* WGeSi (I4mm), neutral Ge vacancy, 27-atom cell, from the pure elements: MACE-MPA-0 (machine-learned potential) defect formation enthalpy ΔH_f 1.4 eV
* ordered Cd0.4Zn0.6S (11-20) (R3m, no. 160), 5.9 Å film: PBE+D3(BJ) (remark: doubtful: it includes the strain energy of another functional's geometry) surface energy 0.6 J/m²
* ordered Hg0.5Zn0.5S (P3m1, no. 156): Stillinger-Weber (force field) volume per atom 22 Å^3/atom
* 1T-SnS2, freestanding sheet, 2 layers: r2SCAN+D3(BJ) E_vac − E_VBM 7.0 eV; vs expt.: SnS2 (P-3m1): ionisation energy = 6.44 eV (single crystal, 300 K, slight surface contamination, possible band bending, XPS)
* Al3NiRu (I4mm, no. 107): DFT-r2SCAN electronic DOS in a window of about ±0.2 eV centered on the Fermi energy 0.296 states/eV per atom
* ordered Sc0.5Ga0.5N (P3m1, no. 156): DFT-PBEsol calculated maximum gap around the Fermi energy 2.152 eV, calculated energy separation between the highest filled and lowest empty states 2.152 eV
* RhIr3O8 (P2/m), neutral O vacancy (site 2 of 4), 24-atom cell: DFT-r2SCAN electronic DOS in a window of about ±0.4 eV centered on the Fermi energy 0.519 states/eV per atom
* Ga4AlPAs4 (I-4m2), (100) surface, 6.0 Å film: MACE-MPA-0 (machine-learned potential) surface energy 0.6 J/m²
* W3NbSe8 (P-6m2, no. 187), neutral point defect Vac_W (site 2 of 2), 36-atom cell: DFT-r2SCAN electronic DOS in a window of about ±0.4 eV centered on the Fermi energy 0.447 states/eV per atom
* W5S4Se2Te4 (Cm), Sb substituting for W (next to 3 S, 2 Se and 1 Te), 20% Sb: r2SCAN+D3(BJ) cell length a 19.89 angstrom, cell parameter along the b axis 3.422 angstrom, unit-cell edge length c 10.32 angstrom, average bond length at the dopant site (6 nearest neighbors) 2.768 angstrom, volume change per atom 7.170 %
* ordered ZrSnSe2.5S1.5, freestanding sheet: DFT-HSE06 (remark: doubtful: it includes the strain energy of another functional's geometry) mixing energy relative to isostructural ZrSnS4 and ZrSnSe4 sheets -3.268 meV atom⁻¹
* Pd2LaSb2 (100) (P4/nmm, no. 129), 4.6 Å film: DFT-r2SCAN surface energy 0.7 J/m²
* NbBiCa2O6 (Amm2, no. 38), point defect Sr_Ca, 1 in 8: PET-OMat-S (machine-learned potential) energy of substitution 0.0 eV
* Ag2CuAl2 (Immm), (001) surface, 6.8 Å film: revPBE+D3(BJ) calculated bandgap 0.0 eV
* Ga2Sc8InYN12 (C2/m, no. 12): DFT-PBEsol harmonic average of the effective mass of holes over crystal directions 0.377 m0, highest Γ-point phonon frequency of the simulation cell 672.1 1/cm
* ordered Sn0.5Ge0.5S2 (I41/a, no. 88): PBE+D3(BJ) (remark: doubtful) static dielectric constant 10
* Pb3GeSn2 (010) (Imm2, no. 44), 13.9 Å film: PBE+D3(BJ) calculated bandgap 0.0 eV
* PdAg3 (111) (Pm-3m, no. 221), 7.1 Å film: DFT-PBE average nearest-neighbor distance ⟨d_NN⟩ 2.856 angstrom, height difference between the highest and lowest nuclei in the film 4.724 angstrom, minimum distance between any two atoms 2.821 angstrom
* Sb2Te3 (Immm, no. 71), neutral point defect Vac_Sb (site 2 of 2), 30-atom cell: DFT-PBEsol electronic DOS in a window of about ±0.4 eV centered on the Fermi energy 0.557 states/eV per atom
* nickeline (NiAs) (P63/mmc): DFT-r2SCAN electronic DOS in a window of about ±0.4 eV centered on the Fermi energy 0.515 states/eV per atom
* CuInTe2 (I-42d), (110) surface, 4.3 Å film: DFT-HSE06 E_vac − E_VBM 5.3 eV
* Cu3Au-type Ir3Sc (111), 4.5 Å film: DFT-PBEsol average nearest-neighbor distance ⟨d_NN⟩ 2.645 angstrom, height difference between the highest and lowest nuclei in the film 2.720 angstrom, minimum distance between any two atoms 2.600 angstrom
* IrO2 (P42/mnm), neutral C interstitial, 24-atom cell, Ir-rich: DFT-PBEsol (remark: doubtful: it includes the strain energy of another functional's geometry) defect formation enthalpy ΔH_f 3.6 eV
* MnSeO3 (Pnma, no. 62): DFT-r2SCAN (remark: not the ground state) highest spin moment of any atom 4.566 μ_B; vs expt.: ordered moment = 4.64 μB (for Mn, 2.6 K, neutron powder diffraction)
* ordered Ga0.5Al0.5As0.5Sb0.5 (R3m, no. 160), point defect Pb_Al, 1 in 7: DFT-r2SCAN cell length a 4.229 angstrom, unit-cell edge length c 20.61 angstrom, average bond length at the dopant site (4 nearest neighbors) 2.861 angstrom, volume change per atom 2.906 %
* ordered CdS0.25Se0.75 (R3m, no. 160), point defect Zn_Cd (site 2 of 4), 1 in 16: DFT-PBEsol cell length a 4.236 angstrom, unit-cell edge length c 41.63 angstrom, average bond length at the dopant site (4 nearest neighbors) 2.427 angstrom, volume change per atom -1.426 %
* Ga3Fe (P42/mnm, no. 136): DFT-PBE cell length a 6.281 angstrom, unit-cell edge length c 6.581 angstrom, density ρ 6.780 g/cm^3, average nearest-neighbor distance ⟨d_NN⟩ 2.386 angstrom, minimum distance between any two atoms 2.371 angstrom; vs expt.: a = 6.267, c = 6.56 Å (tetragonal, powder XRD)
* Ga2InN3 (100) (Cmc21, no. 36), 5.0 Å film: DFT-PBEsol E_vac − E_VBM 6.0 eV
* M'-YTaO4 (P2/c), (010) surface, 16.3 Å film: DFT (LDA) (remark: doubtful: it includes the strain energy of another functional's geometry) surface energy 1.0 J/m²
* rutile-type PdF2 (P42/mnm), (100) surface, 12.0 Å film: DFT (LDA) electronic DOS in a window of about ±0.2 eV centered on the Fermi energy 0.743 states/eV per atom
* AlInScN3 (P3m1, no. 156), neutral point defect Sc_Al, under -1.5% of biaxial strain in the (0001) plane, 24-atom cell, from the pure elements: DFT-PBEsol defect formation enthalpy ΔH_f -1.3 eV
* GaAsP2Se6 (R3), sheet, 2 layers: r2SCAN+rVV10 E_vac − E_VBM 5.2 eV